Simulation summary

BaNa₂SnS₂Se₂ (space group C2); PET-OMAD-S (machine-learned potential) (remark: without LO-TO splitting); ω_max(Γ) 332 cm-1
SrLa₂S₂F₄ (space group I4/mmm), +0.5% equibiaxial strain in (001); PET-MAD-S 1.6 (machine-learned potential) (remark: without LO-TO splitting); ω_max(Γ) 371 cm-1
tetragonal SiS₂ (space group I4̄2d), [100] axis strained uniaxially by +0.5%; DFT-PBEsol (remark: without LO-TO splitting); ω_max(Γ) 542 cm-1 [experiment: unstrained SiS2 (bulk chain structure of edge-sharing tetrahedra, Ibam): highest zone-centre phonon 630 cm⁻¹ (Raman)]
VMoIrRh (space group Pmmm); PET-OMat-S (machine-learned potential) (remark: without LO-TO splitting); ω_max(Γ) 225 cm-1
WPt₅ (space group P6̄2m), 1.5 GPa; DFT-PBEsol (remark: without LO-TO splitting); ω_max(Γ) 191 cm-1
Y₄CuZn (space group P4/mmm); DFT-r2SCAN (remark: without LO-TO splitting); ω_max(Γ) 146 cm-1
Ag5Li (space group Pmmm); DFT-PBEsol (remark: without LO-TO splitting); ω_max(Γ) 322 cm-1
ordered Ba₀.₅Sr₀.₅As (space group P6̄m2); SevenNet-0 (machine-learned potential) (remark: without LO-TO splitting); ω_max(Γ) 191 cm-1
Nb₄InGeN₂ (space group P6̄m2); PET-OMat-S (machine-learned potential) (remark: without LO-TO splitting); ω_max(Γ) 505 cm-1
SrGeCl (space group R3̄m); DFT-r2SCAN (remark: without LO-TO splitting); ω_max(Γ) 222 cm-1
Ta₂Nb₂CN (space group P3m1); DFT-r2SCAN (remark: without LO-TO splitting); ω_max(Γ) 634 cm-1
MgScSe₂ (space group R3̄m); DFT-HSE06 (remark: without LO-TO splitting); ω_max(Γ) 268 cm-1
InAl3P3As (space group P3m1); GFN1-xTB (tight binding) (remark: without LO-TO splitting); ω_max(Γ) 418 cm-1
Pd₇Cu (space group Fm3̄m); vdW-DF3-opt1 (remark: without LO-TO splitting); ω_max(Γ) 250 cm-1
CsNaLiP (space group R3m); PET-OMAD-S+D3(BJ) (machine-learned potential) (remark: without LO-TO splitting); ω_max(Γ) 357 cm-1
BeCdGe₂As₄ (space group I4̄); DFT-PBEsol (remark: without LO-TO splitting); ω_max(Γ) 482 cm-1
wurtzite MgTe (space group P63mc); DFT-PBEsol (remark: without LO-TO splitting); ω_max(Γ) 261 cm-1
CsCdP (space group P63/mmc); PBEsol+D3(BJ) (remark: without LO-TO splitting); ω_max(Γ) 288 cm-1
Nb₂VMo (space group Fm3̄m); DFT-PBEsol (remark: without LO-TO splitting); ω_max(Γ) 258 cm-1
AlGaTe₃ (space group P2₁/m); HSE06+D3(BJ) (remark: without LO-TO splitting); ω_max(Γ) 316 cm-1
Ag₂PbTe₃ (space group Imm2); DFT-PBEsol (remark: without LO-TO splitting); ω_max(Γ) 148 cm-1
Zn2Mn2S3Te (space group Pm); MACE-MPA-0 (machine-learned potential) (remark: without LO-TO splitting); ω_max(Γ) 309 cm-1
ordered Mg₀.₅Cd₀.₂₅Zn₀.₂₅Te (space group P4̄m2), +3% equibiaxial strain in (110); DFT-PBEsol (remark: without LO-TO splitting); ω_max(Γ) 285 cm-1
ordered Cd₀.₂₅Hg₀.₇₅S₀.₇₅Se₀.₂₅ (space group R3m); Stillinger-Weber (force field) (remark: without LO-TO splitting); ω_max(Γ) 364 cm-1
AuIn₂SbTe₂ (space group I4̄m2), same cell size and shape as AgIn₂SbTe₂; DFT-PBEsol (remark: without LO-TO splitting); ω_max(Γ) 172 cm-1
zinc-blende AlAs (space group F-43m); DFT-PBEsol (remark: without LO-TO splitting); ω_max(Γ) 354 cm-1 [experiment: highest zone-centre phonon 363 cm⁻¹ (zinc blende, Raman)]
KBiTi2O6 (space group P4mm); DFT-HSE06 (remark: doubtful: it relaxed to a cell whose proportions differ from the given one's by over 8%; without LO-TO splitting); ω_max(Γ) 837 cm-1
W₂Mo₄RuRh (space group Pmmm); PET-OMAD-S (machine-learned potential) (remark: without LO-TO splitting); ω_max(Γ) 263 cm-1
Y2ZrScP2 (space group Immm), +1.6% biaxial strain in the (001) plane, other dimensions held; DFT-r2SCAN (remark: without LO-TO splitting); ω_max(Γ) 252 cm-1
Au₂In₂Sb (space group P3̄m1), [112̄0] axis strained uniaxially by -1.5%; PET-OMAD-S (machine-learned potential) (remark: without LO-TO splitting); ω_max(Γ) 142 cm-1
Li2TeIBr5 (space group Cm); optB88-vdW (remark: without LO-TO splitting); ω_max(Γ) 271 cm-1
FrYTe₂ (space group P6₃/mmc); DFT-PBEsol (remark: without LO-TO splitting); ω_max(Γ) 187 cm-1